Calculated properties

ZnAl2O4 (space group No. 111), using the CdAl2O4 cell parameters
functional: DFT-PBEsol
bulk modulus: 77 GPa
measured: unstrained ZnAl2O4 (Fd-3m): bulk modulus 211 GPa (polycrystal)

Pd2PtHg2O8 (space group No. 12)
functional: MACE-MPA-0 (machine-learned potential)
bulk modulus: 94 GPa

FePd7 (space group No. 225)
functional: DFT (LDA)
bulk modulus: 224 GPa

BaTiRuO6 (space group No. 163)
functional: SevenNet-0 (machine-learned potential)
bulk modulus: 75 GPa